First-principles data

Formula  Symmetry  System  experiment  Functional  Cell volume per atom [Å3/atom]
RuCuAl2  Cmme  -2.4% uniaxial strain along [100]  -  vdW-DF-C09  13.1
wurtzite ZnSe  -  -  volume = 22.39 Å³/atom (diffraction)  PET-MAD-S 1.6 (machine-learned potential)  22.8